First-principles data

perovskite potassium nickel trifluoride, +0.75% (001) biaxial strain; r2SCAN (remark: not the ground state); volume: 13.0 Å^3/atom
Na₂CdGeO₄ in Pmm2, No. 25; MACE-MPA-0 (machine-learned potential); volume: 12.0 Å^3/atom
α-germanium telluride; PW91; volume: 28.1 Å^3/atom; vs measured: GeTe (Fm-3m): volume = 26.81 Å³/atom (diffraction)
barium aluminum tantalate in Fm-3m, No. 225; LDA; volume: 12.4 Å^3/atom